| formula | symmetry | case | method | cell volume per atom [Å^3/atom] | measured |
|---|---|---|---|---|---|
| SrIrZn | P-6m2, #187 | - | HSE | 23 | - |
| Al3P2As | I-4m2, #119 | P = 1 GPa | GGA-PBEsol | 21 | - |
| BaZnGe | P63/mmc, #194 | ε_biax = +2.4% in the (0001) plane | HSE | 29 | unstrained BaZnGe (P63/mmc): volume 27.68 Å³/atom (diffraction) |
| Mo2Ge | I4/mcm, #140 | - | r2SCAN-L | 15 | - |
| Sr2AgAuCu2Si4 | C222, #21 | - | SevenNet-l3i5 (machine-learned potential) | 19 | - |
| MgTi5 | P-6m2, #187 | - | r2SCAN+D3(BJ)-ATM | 18 | - |
| WMo2VC4 | Pmm2, #25 | - | r²SCAN | 10 | - |
| In5NP3As | Imm2, #44 | ε_[100] = -1%, uniaxial | r²SCAN | 24 | - |
| WTiSi3C5 | P3m1, #156 | ε_[11-20] = -1.6%, uniaxial | SevenNet-l3i5 (machine-learned potential) | 11 | - |
| Pd3Ag | I4/mmm, #139 | - | PET-OMAD-S (machine-learned potential) | 15 | - |
| KCl2F | P4/mmm | - | DFT-LDA | 22 | - |
| Al3PAs2 | P3m1, #156 | P = 6 GPa | DFT-LDA | 20 | - |